- Ti2Sn [P6_3/mmc], (0001) biaxial strain, ε = -1.5%: HSE12 volume 17.4 Å³ per atom [observed: unstrained Ti2Sn (P63/mmc): volume = 17.81 Å³/atom (diffraction)]
- ordered Ba0.125Sr0.875Sn2 [Pm]: PET-OMAD-S (machine-learned potential) volume 31.1 Å³ per atom
- In2Al2N3P [Pmm2]: PBEsol volume 14.8 Å³ per atom
- Ca5Cu [P4/mmm]: LDA volume 32.8 Å³ per atom